Crystal & Space group & Case & Functional & Result & lab value \\
\hline
TaP & P63/mmc & - & r2SCAN & phonon-limited basal-plane resistivity at 300 K 35.95 micro-ohm cm; phonon-induced electrical resistivity in the c direction at 300 K 30.47 micro-ohm cm; electron mean free path at 300 K 6.572 nm & TaP (I41md): resistivity = 77.98 μΩ cm (single crystal, in the basal plane, 300 K, dc transport in a PPMS) \\
rock-salt tin monoarsenide & - & uniaxial strain ∥ [001]: -1% & PBEsol & phonon-limited basal-plane resistivity at 300 K 7.503 micro-ohm cm; phonon-induced electrical resistivity in the c direction at 300 K 6.736 micro-ohm cm; electron-phonon coupling constant λ 0.454; electron mean free path at 300 K 12.97 nm & unstrained SnAs (Fm-3m): resistivity = 50 μΩ cm (298 K), electron–phonon coupling constant = 0.62 (by McMillan's formula, from transport and heat capacity measurements) \\
δ-Ni$_2$Al$_3$ & - & - & PBEsol & phonon-limited basal-plane resistivity at 300 K 4.660 micro-ohm cm; phonon-induced electrical resistivity in the c direction at 300 K 6.562 micro-ohm cm; electron-phonon coupling constant λ 0.136; electron mean free path at 300 K 28.55 nm & - \\
hcp elemental magnesium & - & - & PBEsol & phonon-limited basal-plane resistivity at 300 K 3.985 micro-ohm cm; phonon-induced electrical resistivity in the c direction at 300 K 3.541 micro-ohm cm; electron-phonon coupling constant λ 0.242; electron mean free path at 300 K 26.20 nm & resistivity = 4.55 μΩ cm (hcp, single crystal, in the basal plane, 293 K), resistivity = 3.94 μΩ cm (single crystal, along c, 300 K), electron–phonon coupling constant = 0.28 (point-contact (transport-like) lambda, free-electron model, point-contact spectroscopy) \\